Calculated properties

(100)-oriented Au2SnBi surface (space group Pmmn), 6.6 Å thick; HISS+SOC; computed band gap: 0.00 eV
tetragonal SrTiO3 (space group I4/mcm); HSE06 hybrid DFT; volume: 11.8 Å³/atom [expt.: volume 11.84 Å³/atom (diffraction)]
Sr4GaBi (space group C2/c), substitutional Pb on the Bi site, substitution level 1/4; MGGAC; density of states within about 0.4 eV of the Fermi level: 0.570 states/eV per atom
Y3RhPd2In2Sn (space group Cm), neutral Y on the In site, 27-site supercell, all Δμ = 0 relative to the elemental phases; PET-MAD-S 1.6 (machine-learned potential); formation energy: 0.64 eV
Mn6GeSi (space group Pm-3); r2SCAN meta-GGA (remark: doubtful: the run may have ended in a false, metastable or unconverged electronic or spin state); volume: 11.7 Å³/atom
(100)-oriented Zr2PtGe2 surface (space group C2/m), 8.9 Å thick; vdW-DF-cx; computed band gap: 0.00 eV
Cd6SSe2Te3 (space group Cm), Hg substituting for Cd (site 5 of 6), 1 in 18; HSE06 hybrid DFT; computed widest gap near the Fermi level: 1.046 eV; computed gap between filled and empty levels: 1.046 eV
hcp Au (space group P63/mmc), (11-20) surface, 8.6 Å film; DFT-LDA (remark: doubtful: the k-mesh, or the interpolation on it, may be too coarse); work function: 5.31 eV [expt.: Au (Fm-3m): work function 5.1 eV (approximate value)]
(101)-oriented BaFe2Se4 surface (space group I4/m), 8.6 Å thick; vdW-DF-cx (remark: not the ground state; doubtful); density of states within about 0.2 eV of the Fermi level: 0.982 states/eV per atom
(11-20)-oriented MgCd3S2Se2 surface (space group R3m), 8.4 Å thick; HSE03; electron affinity: 3.89 eV
Li2BaAsP (space group Fmm2); vdW-DF-cx; volume: 21.0 Å³/atom
ZrMoAl6 (space group P4/mmm), Nb substituting for Zr, 1 in 4; r2SCAN-L; substitution energy: 0.08 eV
(110)-oriented K2PdF4 surface (space group C2/m), 15.0 Å thick; DFT-LDA; ionization potential: 4.79 eV
(010)-oriented Pb5Se3Te2 surface (space group Immm), 12.5 Å thick; SCAN+rVV10; electron affinity: 3.60 eV
(100)-oriented BaPt2Al2 surface (space group P4/nmm), 8.9 Å thick; DFT (PBEsol); work function: 3.40 eV
NbMo2Pt (space group P4_2/mmc), neutral missing Mo atom, 32-atom supercell; optPBE-vdW; density of states within about 0.4 eV of the Fermi level: 1.085 states/eV per atom
SrCa4Mg, slab cut parallel to the (110) plane, ≈8-Å-thick layer, indices in the ordered crystal's lattice basis; r2SCAN meta-GGA; density of states within about 0.2 eV of the Fermi level: 1.057 states/eV per atom
(100)-oriented CrP2 surface (space group C2/m), 10.6 Å thick; r2SCAN meta-GGA; surface energy: 1.53 J/m2
scheelite-type ZrSiO4, substitutional Ir on the Zr site, substitution level 1/8; HSE12s; computed gap between filled and empty levels: 2.438 eV; net spin moment of the cell: 1 μB; largest spin moment on one atom: 0.619 μB
Ta4V2C3 (space group P3m1), Nb substituting for Ta (site 3 of 4), 1 in 16; DFT (PBEsol); density of states within about 0.4 eV of the Fermi level: 0.440 states/eV per atom
L12 TiCo3 (space group Pm-3m), Au substituting for Co, 1 in 24; PBEsol+DMFT; largest lasting moment of a d shell in the paramagnet: 0.368 μB; largest instantaneous moment of a d shell: 1.618 μB
MnRhTe (space group F-43m); r2SCAN meta-GGA (remark: doubtful: it includes the strain energy of another functional's geometry); formation energy: -0.46 eV/atom
TiTaNb2N4 (space group P4mm); DFT (PBEsol); elastic constant C33: 545.6 GPa; elastic constant C44: 111.0 GPa; Poisson's ratio (Hill average): 0.294; longitudinal speed of sound in a polycrystal: 7.492 km/s; transverse speed of sound in a polycrystal: 4.049 km/s; elastic Debye temperature: 619.7 K
TaSn3S4Se4 (space group P2/m), substitutional I on the Se site (next to 3 Sn), substitution level 1/8; HSE12s; density of states within about 0.4 eV of the Fermi level: 0.227 states/eV per atom